DFT results

MACE-MPA-0 (machine-learned potential) run on Cu2Al3 (R-3m) finished: volume = 14 Å³/atom
DFT (PBEsol) run on Sc2Zn2AlInO8 (Cm) finished: volume = 12 Å³/atom
DFT-LDA run on rock-salt lead sulfide finished: volume = 24 Å³/atom; vs expt.: volume 26.15 Å³/atom (diffraction)
r2SCAN meta-GGA run on K2BiPb3 (R-3m) finished: volume = 36 Å³/atom
DFT (PBE) run on beta-germanium telluride finished: volume = 27 Å³/atom; vs expt.: volume 27.16 Å³/atom (diffraction)
PET-OMAD-S (machine-learned potential) run on Hf3NbN4 (C2/m) finished: volume = 11 Å³/atom
PET-OMat-S (machine-learned potential) run on FePt2Ni (Pmmm) finished: volume = 13 Å³/atom
DFT (PBEsol) run on ferroelectric lithium niobate (R3c) finished: volume = 11 Å³/atom; vs expt.: volume 10.61 Å³/atom (293 K, diffraction)
PET-OMat-S (machine-learned potential) run on Fe6As2P (P-6) finished: volume = 12 Å³/atom
r2SCAN+D3(BJ) run on AgP2BiSe6 (R-3) finished: volume = 26 Å³/atom; vs expt.: volume 25.30 Å³/atom (293 K, diffraction)
MACE-MPA-0 (machine-learned potential) run on GaAlSe3 (R32) finished: volume = 22 Å³/atom
revPBE+D3 run on Cd2Hg2ZnS5 (Imm2) finished: volume = 24 Å³/atom
r2SCAN meta-GGA run on Na6ZnSn2 (C2/m) finished: volume = 28 Å³/atom; vs expt.: volume 28.26 Å³/atom (293 K, diffraction)
Stillinger-Weber (force field) run on ZnHgSTe (P3m1) finished: volume = 27 Å³/atom
PET-OMat-S (machine-learned potential) run on Pb3CdSn2TeSe5 (Cmmm) finished: volume = 29 Å³/atom
vdW-DF run on InGaS2 (R3m) finished: volume = 27 Å³/atom
r2SCAN meta-GGA run on Pd4Ni2Sn2Ge (Pm) finished: volume = 16 Å³/atom
PET-MAD-S 1.6 (machine-learned potential) run on SiSn (F-43m) finished: volume = 27 Å³/atom
MACE-MPA-0 (machine-learned potential) run on Hg3O2Cl2 (P21/c) finished: volume = 21 Å³/atom; vs expt.: volume 19.60 Å³/atom (diffraction)
MACE-MPA-0 (machine-learned potential) run on Sc2InGaAl4O12 (P1) finished: volume = 11 Å³/atom
rigid-ion Morse (force field) run on Sc2TiSiO7 (Cm) finished: volume = 12 Å³/atom
DFT (PBE) run on Ni2AlSb (Pmm2) finished: volume = 15 Å³/atom
PET-MAD-S 1.6 (machine-learned potential) run on InSc3N4 (Pmm2) finished: volume = 14 Å³/atom
MACE-MPA-0 (machine-learned potential) run on PdNi3Si4 (Pm) finished: volume = 13 Å³/atom
DFT (PBEsol) run on A-type lutetium oxide (P-3m1) finished: volume = 13 Å³/atom; vs expt.: Lu2O3 (I213): volume 13.94 Å³/atom (diffraction)
DFT (PBE) run on Pb2GeSiO8 (C2/m) finished: volume = 12 Å³/atom
r2SCAN meta-GGA run on LaNiSi (I41md) finished: volume = 20 Å³/atom
DFT (PBEsol) run on Zn5S4Te (I-4m2) finished: volume = 21 Å³/atom
DFT (PBE) run on NaFeAs (sodium iron arsenide) (P4/nmm) (remark: doubtful) finished: volume = 18 Å³/atom
DFT (PBEsol) run on Li9Bi2Sb (Immm) finished: volume = 18 Å³/atom
DFT (PBEsol) run on In2AsBr3 (P4/mmm) finished: volume = 29 Å³/atom
PBE+D3(BJ) run on Sb2S2Te (Cm) finished: volume = 26 Å³/atom